PBEsol predicts that tetragonal ordered LaCd0.5Zn0.5BiO [P-4m2] has a stiffness matrix element C33 of 71.74 GPa, a stiffness matrix element C44 of 3.75 GPa and a Hill-averaged Poisson ratio of 0.380.

HSE06 gives Ba2PH [P4/nmm] a stiffness matrix element C33 of 98.29 GPa, a stiffness matrix element C44 of 11.51 GPa and a Hill-averaged Poisson ratio of 0.322.

PBEsol predicts that rhombohedral Ru2CoAl4 [R-3m] has a stiffness matrix element C33 of 275.4 GPa, a stiffness matrix element C44 of 51.26 GPa, a Hill-averaged Poisson ratio of 0.327, a polycrystalline longitudinal elastic wave velocity vl of 6.389 km/s, a polycrystalline transverse sound velocity of 3.241 km/s and a Debye temperature from elastic constants of 448.3 K.

PBEsol predicts that Ca2Cu3Ga [R-3m] has a stiffness matrix element C33 of 121.0 GPa, a stiffness matrix element C44 of 27.05 GPa, a Hill-averaged Poisson ratio of 0.297, a polycrystalline longitudinal elastic wave velocity vl of 4.613 km/s, a polycrystalline transverse sound velocity of 2.478 km/s and a Debye temperature from elastic constants of 318.6 K.

r2SCAN predicts that trigonal LaHfBiO6 [P312] has a stiffness matrix element C33 of 135.7 GPa, a stiffness matrix element C44 of 56.09 GPa, a Hill-averaged Poisson ratio of 0.324, a polycrystalline longitudinal elastic wave velocity vl of 5.061 km/s, a polycrystalline transverse sound velocity of 2.581 km/s and a Debye temperature from elastic constants of 348.4 K.

r2SCAN gives Zr5Zn2Al [I4/mmm] a stiffness matrix element C33 of 123.3 GPa, a stiffness matrix element C44 of 74.62 GPa, a Hill-averaged Poisson ratio of 0.318, a polycrystalline longitudinal elastic wave velocity vl of 4.986 km/s, a polycrystalline transverse sound velocity of 2.575 km/s and a Debye temperature from elastic constants of 317.9 K.

PBEsol gives trigonal CaZrTeO6 [P312] a stiffness matrix element C33 of 100.9 GPa, a stiffness matrix element C44 of 40.16 GPa, a Hill-averaged Poisson ratio of 0.297, a polycrystalline longitudinal elastic wave velocity vl of 5.819 km/s, a polycrystalline transverse sound velocity of 3.129 km/s and a Debye temperature from elastic constants of 435.0 K.

PBEsol predicts that tetragonal Ba2RuCdN [P4/mmm] has a stiffness matrix element C33 of 271.3 GPa, a stiffness matrix element C44 of 23.63 GPa, a Hill-averaged Poisson ratio of 0.297, a polycrystalline longitudinal elastic wave velocity vl of 3.862 km/s, a polycrystalline transverse sound velocity of 2.074 km/s and a Debye temperature from elastic constants of 236.0 K.

HSE06 gives tetragonal Zr2PtIr3Si4 [P-4m2] a stiffness matrix element C33 of 305.5 GPa, a stiffness matrix element C44 of 81.17 GPa, a Hill-averaged Poisson ratio of 0.355, a polycrystalline longitudinal elastic wave velocity vl of 5.358 km/s, a polycrystalline transverse sound velocity of 2.540 km/s and a Debye temperature from elastic constants of 340.4 K.

PBEsol gives tetragonal BaMg2LaCo [P4/mmm] a stiffness matrix element C33 of 108.3 GPa, a stiffness matrix element C44 of 23.18 GPa, a Hill-averaged Poisson ratio of 0.250, a polycrystalline longitudinal elastic wave velocity vl of 3.814 km/s, a polycrystalline transverse sound velocity of 2.202 km/s and a Debye temperature from elastic constants of 241.3 K.

PBEsol predicts that rhombohedral Cd4BeSTe4 [R3m] has a stiffness matrix element C33 of 86.57 GPa, a stiffness matrix element C44 of 14.19 GPa, a Hill-averaged Poisson ratio of 0.341, a polycrystalline longitudinal elastic wave velocity vl of 3.493 km/s, a polycrystalline transverse sound velocity of 1.716 km/s and a Debye temperature from elastic constants of 185.2 K.

HSE06 predicts that tetragonal K2HgTiSe4 [I-42m] has a stiffness matrix element C33 of 65.14 GPa, a stiffness matrix element C44 of 10.67 GPa, a Hill-averaged Poisson ratio of 0.269, a polycrystalline longitudinal elastic wave velocity vl of 2.894 km/s, a polycrystalline transverse sound velocity of 1.626 km/s and a Debye temperature from elastic constants of 177.3 K.

r2SCAN gives tetragonal Zr8Ru3Pd [P4/mmm] (lattice parameters set to Ti8Ru3Pd values) a stiffness matrix element C33 of 360.7 GPa, a stiffness matrix element C44 of 125.7 GPa, a Hill-averaged Poisson ratio of 0.345, a polycrystalline longitudinal elastic wave velocity vl of 6.572 km/s, a polycrystalline transverse sound velocity of 3.200 km/s and a Debye temperature from elastic constants of 430.8 K.

r2SCAN predicts that tetragonal RuNiCu3Al5 [P4mm] has a stiffness matrix element C33 of 227.6 GPa, a stiffness matrix element C44 of 116.1 GPa, a Hill-averaged Poisson ratio of 0.268, a polycrystalline longitudinal elastic wave velocity vl of 6.570 km/s, a polycrystalline transverse sound velocity of 3.698 km/s and a Debye temperature from elastic constants of 523.9 K.

r2SCAN predicts that trigonal ordered MgS0.5Se0.5 [P3m1] has a stiffness matrix element C33 of 83.60 GPa, a stiffness matrix element C44 of 17.75 GPa, a Hill-averaged Poisson ratio of 0.344, a polycrystalline longitudinal elastic wave velocity vl of 5.442 km/s, a polycrystalline transverse sound velocity of 2.657 km/s and a Debye temperature from elastic constants of 306.6 K.

r2SCAN gives tetragonal Ti2MnRh2AuGa2 [P-4m2] (lattice parameters set to Ti2MnRh2CuGa2 values) a stiffness matrix element C33 of 322.5 GPa, a stiffness matrix element C44 of 123.5 GPa, a Hill-averaged Poisson ratio of 0.346, a polycrystalline longitudinal elastic wave velocity vl of 5.845 km/s, a polycrystalline transverse sound velocity of 2.839 km/s and a Debye temperature from elastic constants of 399.3 K.

PBEsol gives rhombohedral Be2Zn5S7 [R3m] a stiffness matrix element C33 of 170.6 GPa, a stiffness matrix element C44 of 33.28 GPa, a Hill-averaged Poisson ratio of 0.297, a polycrystalline longitudinal elastic wave velocity vl of 5.944 km/s, a polycrystalline transverse sound velocity of 3.194 km/s and a Debye temperature from elastic constants of 406.7 K.

PBEsol gives CsMgP [P4/nmm] a stiffness matrix element C33 of 23.07 GPa, a stiffness matrix element C44 of 15.38 GPa, a Hill-averaged Poisson ratio of 0.180, a polycrystalline longitudinal elastic wave velocity vl of 3.587 km/s, a polycrystalline transverse sound velocity of 2.241 km/s and a Debye temperature from elastic constants of 241.5 K.

r2SCAN gives La4Pd5In [P4/mmm] a stiffness matrix element C33 of 127.8 GPa, a stiffness matrix element C44 of 11.69 GPa, a Hill-averaged Poisson ratio of 0.403, a polycrystalline longitudinal elastic wave velocity vl of 3.416 km/s, a polycrystalline transverse sound velocity of 1.379 km/s and a Debye temperature from elastic constants of 162.9 K.

PBEsol predicts that tetragonal Mn5C3 [I4/mcm] has a stiffness matrix element C33 of 541.5 GPa, a stiffness matrix element C44 of 103.6 GPa, a Hill-averaged Poisson ratio of 0.316, a polycrystalline longitudinal elastic wave velocity vl of 8.539 km/s, a polycrystalline transverse sound velocity of 4.427 km/s and a Debye temperature from elastic constants of 738.0 K.

HSE06 gives trigonal Nb3TiC2Ge2 [P3m1] a stiffness matrix element C33 of 312.2 GPa, a stiffness matrix element C44 of 161.0 GPa, a Hill-averaged Poisson ratio of 0.287, a polycrystalline longitudinal elastic wave velocity vl of 6.676 km/s, a polycrystalline transverse sound velocity of 3.649 km/s and a Debye temperature from elastic constants of 503.9 K.

WC gives α-quartz germanium dioxide [P3121] a stiffness matrix element C33 of 114.1 GPa, a stiffness matrix element C44 of 23.75 GPa, a Hill-averaged Poisson ratio of 0.293, a polycrystalline longitudinal elastic wave velocity vl of 3.950 km/s, a polycrystalline transverse sound velocity of 2.138 km/s and a Debye temperature from elastic constants of 300.2 K. In the lab, it shows a C33 of 118.8 GPa (single crystal, Brillouin scattering), a C44 of 37 GPa (single crystal, Brillouin scattering), a longitudinal speed of sound of 4.1 km/s (α-quartz, polycrystal) and a transverse speed of sound of 2.55 km/s (α-quartz, polycrystal). In the lab, GeO2 (amorphous) shows a Debye temperature of 309 K (low-temperature limit). In the lab, GeO2 (amorphous, vitreous) shows a Poisson's ratio of 0.19 (77 K).

PBEsol gives tetragonal lanthanum arsenate (LaAsO4) [I41/amd] (lattice parameters set to LaVO4 values) a stiffness matrix element C33 of 272.1 GPa, a stiffness matrix element C44 of 38.44 GPa, a Hill-averaged Poisson ratio of 0.352, a polycrystalline longitudinal elastic wave velocity vl of 5.583 km/s, a polycrystalline transverse sound velocity of 2.668 km/s and a Debye temperature from elastic constants of 362.8 K.

r2SCAN gives tetragonal Tl8Al [I4/mmm] a stiffness matrix element C33 of 41.20 GPa, a stiffness matrix element C44 of 6.91 GPa and a Hill-averaged Poisson ratio of 0.430.